DFT results

With r2SCAN, we obtain for Ca4SbS2Cl in I4/mmm (on the lattice of Ca4AsS2Cl) a bulk modulus of 61 GPa.

Calculations on tetragonal Ti5Mo3 in P4/mmm, No. 123 with HSE06 yield a volume of 16.3 Å³ per atom.

Calculations on rhombohedral BeHg2ZnTe4 in R3m, No. 160 with vdW-DF2 yield a volume of 34.3 Å³ per atom.

Calculations on monoclinic In2GaTeSe2 in Cm, No. 8 (ε_[100] = -3%, uniaxial) with rev-vdW-DF2 yield a volume of 29.8 Å³ per atom.

Calculations on tetragonal Ti4RuFe3 in I4/mmm, No. 139 ((001) in-plane biaxial strain of -2.25%, no out-of-plane cell relaxation) with r2SCAN yield a mean distance to the nearest neighbour of 2.530 Å, a shortest distance from Fe to its first shell of neighbours of 2.518 Å and a longest distance from Fe to its first shell of neighbours of 2.557 Å.

With MS0, we obtain for trigonal Ti3TaTl2C2 in P3m1, No. 156 (P = 1.5 GPa) a density of states within about 0.2 eV of the Fermi level of 0.356 states/eV per atom.

With rev-vdW-DF2, we obtain for monoclinic ZrTeSe4 in C2/m, No. 12 (ε_biax = -3% in the (100) plane) a hole mass (harmonic mean over directions) of 0.149 m_e, an energy relative to the unstrained cell of 17.52 meV/atom and a mean in-plane stress, positive in tension of -3.632 GPa.

Calculations on rhombohedral CuIn2Bi in R3m, No. 160 with HSE06 yield a density of states within about 0.2 eV of the Fermi level of 0.369 states/eV per atom and a mean Fermi velocity of 10.46 10⁵ m/s.

With HISS+SOC, we obtain for hexagonal NaNbTe2 in P-6m2, No. 187 (remark: without LO-TO splitting) a top optical phonon of 278 cm⁻¹.

Calculations on hexagonal SrPd3Li2 in P6/mmm, No. 191 with LDA+SOC yield a density of states within about 0.2 eV of the Fermi level of 0.285 states/eV per atom.

Calculations on wurtzite HgTe in P63mc, No. 186 with TM yield a volume of 34.8 Å³ per atom. When HgTe (F-43m) is measured, the volume is 34.01 Å³/atom (diffraction).

Calculations on tetragonal Hf5Os4Co in P4/mmm, No. 123 (ε_biax = -3% in the (001) plane) with r2SCAN yield a calculated band gap of 0.00 eV.